DFT results

Crystal	Symmetry	System	Functional	Theoretical band gap [eV]	experiment
BaSrCo2Ga2Sn4	Amm2	on the lattice of BaSrPt2Ga2Sn4	rMS-RPBEl	0.00	-
Sc5YO9	P31m, no. 157	-	DFT-HSE06	5.23	-
Cu2CdSiSeTe3	Cm, no. 8	-3% uniaxial strain along [100]	evGW0@r²SCAN	0.99	-
Ti3Cu4	I4/mmm, no. 139	-1% biaxial strain in the (001) plane	DFT-HSE06	0.00	-
BaZnLa2O5	Immm	-	DFT-PBEsol	2.01	BaZnLa2O5 (I4/mcm): optical gap = 4.7 eV (roughly, from a Tauc plot for an indirect gap, at an unstated temperature, by diffuse reflectance, on a powder)
Ta8Si3C	P422, no. 89	-	DFT-HSE06	0.00	-
bcc Ta	-	+2.4% uniaxial strain along [111], other dimensions held	DFT-r2SCAN	0.00	unstrained Ta (Im-3m): band gap = 0 eV (a metal, no gap)
TaTiMo4	P-3m1, no. 164	-	DFT-HSE06	0.00	-
Zr2TaNbGe2	P-4m2	-	HISS+SOC	0.00	-
IrPb	Cmcm, no. 63	-	HISS	0.00	-
ScNbO4	C2/m, no. 12	on the lattice of AlNbO4	HISS	6.02	unstrained ScNbO4 (monoclinic wolframite-type, P2/c): band gap = 4.8 eV (powder, UV-vis diffuse reflectance)
NaAlS2	C2/c	on the lattice of InAlS2	DFT-HSE06	3.76	-
ZrMoSe3Te	P3m1	+4.5% shear strain between [1-100] and [0001]	BEEF-vdW	0.00	-
NbIrCo4	F-43m, no. 216	-	SOGGA	0.00	-
LiRb2TeF	P4/mmm	-	N12-SX	1.58	-
CaGe3S4	Pm, no. 6	-1.2% biaxial strain in the (010) plane	evGW0@r²SCAN	0.97	-